First-principles data

rSCAN gives Hf$_{4}$TiC$_{2}$N$_{3}$ in R3m (ε_[0001] = +0.75%, uniaxial) an average DOS within approximately ±0.2 eV of the Fermi level of 0.248 states/eV per atom.
DFT (PBE) gives Mn$_{2}$Ir$_{3}$Cu$_{3}$ in P-4m2 (at 15 GPa) an average DOS within approximately ±0.2 eV of the Fermi level of 0.677 states/eV per atom, a spin polarisation near the Fermi level of 35.64 % and a largest local magnetic moment (spin contribution) of 2.940 Bohr magnetons.
DFT (PBE) gives TiNb$_{2}$N$_{3}$ in P-3m1 (constrained to the ZrNb$_{2}$N$_{3}$ lattice) an average DOS within approximately ±0.2 eV of the Fermi level of 0.496 states/eV per atom.
DFT (PBEsol) gives In$_{4}$PO$_{4}$I in C2/m (constrained to the Bi$_{4}$PO$_{4}$I lattice) an average DOS within approximately ±0.2 eV of the Fermi level of 0.154 states/eV per atom.
DFT (PBE) predicts that La$_{4}$Se$_{3}$ in R-3m has an average DOS within approximately ±0.2 eV of the Fermi level of 0.936 states/eV per atom.
DFT (LDA) predicts that W$_{2}$Nb$_{2}$C$_{3}$ in I4/mmm has an average DOS within approximately ±0.2 eV of the Fermi level of 0.509 states/eV per atom.
optB86b-vdW predicts that Zn$_{3}$B$_{2}$Ge$_{3}$C$_{2}$ in P-6m2 (constrained to the Hg$_{3}$B$_{2}$Ge$_{3}$C$_{2}$ lattice) (remark: doubtful) has an average DOS within approximately ±0.2 eV of the Fermi level of 0.173 states/eV per atom.
RPBE gives a sheet of FeCrO4 an average DOS within approximately ±0.2 eV of the Fermi level of 1.046 states/eV per atom, a spin polarisation near the Fermi level of -20.62 % and a largest local magnetic moment (spin contribution) of 1.827 Bohr magnetons.
optB88-vdW gives Ge$_{3}$C in P6$_{3}$mc (under biaxial strain of +1.5% in the (0001) plane) an average DOS within approximately ±0.2 eV of the Fermi level of 0.149 states/eV per atom.
DFT (LDA) gives CuGeO$_{2}$ in P4/nmm an average DOS within approximately ±0.2 eV of the Fermi level of 0.277 states/eV per atom.
DFT (PBE) gives CuCo2AlO4 in C2/m (-1% biaxial strain in the (001) plane) an average DOS within approximately ±0.2 eV of the Fermi level of 0.340 states/eV per atom, an E$_{strained}$ − E$_{unstrained}$ of 2.371 meV atom⁻¹ and an average in-plane stress (tensile positive) of -3.537 GPa.
DFT (LDA) gives HfMoSeTe$_{3}$ in P3m1 (under biaxial strain of +1% in the (0001) plane) an average DOS within approximately ±0.2 eV of the Fermi level of 0.274 states/eV per atom.
DFT (r2SCAN) gives CuSn$_{4}$ in Ccce (under biaxial strain of -1.5% in the (010) plane) an average DOS within approximately ±0.2 eV of the Fermi level of 0.401 states/eV per atom, an E$_{strained}$ − E$_{unstrained}$ of 5.086 meV atom⁻¹ and an average in-plane stress (tensile positive) of -1.851 GPa.
DFT (PBE) gives Ba$_{2}$TiRuO$_{6}$ in P4/mmm (under biaxial strain of -1% in the (001) plane) an average DOS within approximately ±0.2 eV of the Fermi level of 0.395 states/eV per atom and a spin polarisation near the Fermi level of 13.49 %.
AM05 gives PtSn$_{4}$ in Ccce (under biaxial strain of -1.5% in the (001) plane) an average DOS within approximately ±0.2 eV of the Fermi level of 0.285 states/eV per atom, an E$_{strained}$ − E$_{unstrained}$ of 5.182 meV atom⁻¹ and an average in-plane stress (tensile positive) of -2.477 GPa.
DFT (LDA) gives Ba$_{2}$RuNbO$_{6}$ in P4/mmm (+3% strain along the [110] axis, no transverse cell relaxation) an average DOS within approximately ±0.2 eV of the Fermi level of 0.423 states/eV per atom, a spin polarisation near the Fermi level of -7.09 % and a largest local magnetic moment (spin contribution) of 0.437 Bohr magnetons.
DFT (LDA) predicts that TiPtSe4 in P-3m1 (+2% biaxial strain in the (0001) plane) has an average DOS within approximately ±0.2 eV of the Fermi level of 0.336 states/eV per atom.
rev-vdW-DF2 gives ZrSi$_{3}$C$_{4}$ in Pmm2 (constrained to the GeSi$_{3}$C$_{4}$ lattice) an average DOS within approximately ±0.2 eV of the Fermi level of 0.165 states/eV per atom.
DFT (r2SCAN) gives NaHfAl$_{4}$ in Pm an average DOS within approximately ±0.2 eV of the Fermi level of 0.453 states/eV per atom.
DFT (LDA) predicts that WTeO$_{3}$Se$_{3}$ in Cmm2 has an average DOS within approximately ±0.2 eV of the Fermi level of 0.601 states/eV per atom.
DFT (r2SCAN) predicts that WMo in Ama2 (ε_[010] = +1.2%, uniaxial) (remark: doubtful) has an average DOS within approximately ±0.2 eV of the Fermi level of 0.383 states/eV per atom.
DFT (LDA) gives PbPd$_{3}$Se$_{4}$ in Pmmm (constrained to the PbPd$_{3}$S$_{4}$ lattice) an average DOS within approximately ±0.2 eV of the Fermi level of 0.306 states/eV per atom.
DFT (LDA) predicts that half-Heusler PdMnSb has an average DOS within approximately ±0.2 eV of the Fermi level of 0.234 states/eV per atom, an avg. Fermi velocity v$_{F}$ of 8.629 10⁵ m/s, a spin polarisation near the Fermi level of 91.98 % and a largest local magnetic moment (spin contribution) of 3.636 Bohr magnetons. Experiment gives PdMnSb (F-43m) an ordered moment of 3.95 μB (for Mn, XMCD sum rules).
DFT (PBEsol) predicts that Ni3Pd in P-6m2 has an average DOS within approximately ±0.2 eV of the Fermi level of 2.101 states/eV per atom, an avg. Fermi velocity v$_{F}$ of 1.895 10⁵ m/s, a spin polarisation near the Fermi level of -82.01 % and a largest local magnetic moment (spin contribution) of 0.808 Bohr magnetons.